Simulation summary

* Hg7MnO2 (C2/m): r²SCAN volume 20.5 Å³ per atom
* NiCuLiF5 (C2/c): r2SCAN+U density 3.63 g/cm³, energy above competing phases 61 meV/atom
* rhombohedral AgBiSe2 (R-3m): HSE calculated least direct gap 1.36 eV
* Cs2RbYF6 (Fm-3m): r²SCAN volume 22.5 Å³ per atom [expt.: volume = 22.29 Å³/atom (diffraction)]
* InBiS3 (Pnma): r2SCAN+rVV10 volume 24.8 Å³ per atom
* Ni2Co2MgLa (Imm2): r²SCAN net moment 0.53 μB per atom
* Mg2BaSb2 (P-3m1): GGA-PBE energy of formation -0.79 eV per atom
* Cr3Rb2S4 (Cm): r2SCAN+rVV10 (remark: the magnetic order is undecided) largest atomic moment 3.13 μB, magnetisation 0.00 T, lead of parallel spins over the best other order -221 meV per magnetic atom
* AlICl6 (P21): HSE calculated band gap 3.42 eV
* AuNa3O2 (P4_2/mnm): DD-r2SCANH with spin-orbit coupling excess of the least direct gap over the band gap by DD-r2SCANH 0.00 eV
* Ag2Pt2O7 (Fd-3m): r²SCAN calculated band gap 0.00 eV
* ThCo4P3 (P4/mmm): PBE, from the elastic constants longitudinal sound speed of a polycrystal 5.53 km/s, shear sound speed of a polycrystal 2.81 km/s, Debye temperature from the elastic constants 385 K
* MnCs3O4 (P2_1/m): r2SCAN+U (remark: the magnetic order is undecided) largest atomic moment 1.56 μB, magnetisation 0.00 T, lead of parallel spins over the best other order 0.0 meV per magnetic atom
* Hg3BiI3 (R3m): r2SCAN+rVV10 calculated least direct gap 1.95 eV
* BaNaAs (Pnma): r2SCAN+rVV10 static permittivity 18.4
* UOs2Si2 (I4/mmm), no spin: r²SCAN density 13.74 g/cm³, cohesive energy 6.78 eV/atom, states at Fermi level 0.549 per eV per atom
* yttrium sesquichloride (C2/m): r2SCAN+rVV10 volume 25.6 Å³ per atom
* K2BrCl (R-3m): HSEsol calculated least direct gap 5.71 eV, density 2.46 g/cm³, energy above competing phases 3 meV/atom
* TaVRu2 (Fm-3m): r²SCAN density 12.15 g/cm³, energy above competing phases 45 meV/atom, cohesive energy 6.65 eV/atom, states at Fermi level 0.22 per eV per atom
* NiAs-type MnO (P63/mmc): r2SCAN+U density 5.34 g/cm³ [expt.: MnO (Fm-3m): density = 5.37 g/cm³ (296 K)]
* AlMnCl5 (C2/c): r2SCAN+U net moment 0.00 μB per atom
* WO5Te (C2): an optimally tuned hybrid (PBE-based, with a spin-orbit correction) calculated excess of the least direct gap over the band gap, by the optimally tuned hybrid 0.09 eV
* AgBiO3 (R-3): r²SCAN net moment 0.00 μB per atom
* YSc2NbN4 (I4/mmm): r²SCAN shear modulus 162 GPa, Young's modulus 393 GPa
* Mg3YN3 (R-3m): r²SCAN net moment 0.00 μB per atom
* BaCd2Sb2 (I4/mmm): r2SCAN+rVV10 density 6.59 g/cm³, energy above competing phases 47 meV/atom, cohesive energy 2.73 eV/atom, states at Fermi level 0.03 per eV per atom
* GaSbO3 (R-3): r2SCAN+D4 volume 14.7 Å³ per atom
* MnCoF4 (P2/m): r2SCAN+U calculated least direct gap 3.15 eV
* GaFeSb2O8 (Pmmm): r2SCAN+U calculated least direct gap 2.14 eV
* Ca2In3 (P4/m): the learned potential PET-MAD, at its own relaxed structure and not DFT's volume, as a learned potential alone relaxes it 27.34 Å³ per atom, formation energy, as a learned potential alone relaxes it -0.474 eV per atom, energy above rivals, as a learned potential alone relaxes it 108 meV per atom
* NiCuO2 (C2/m), transition: Néel: r2SCAN linear response Curie-Weiss temperature by linear response -241 K
* Fe2RbOF5 (Imma): r2SCAN+U calculated band gap 1.43 eV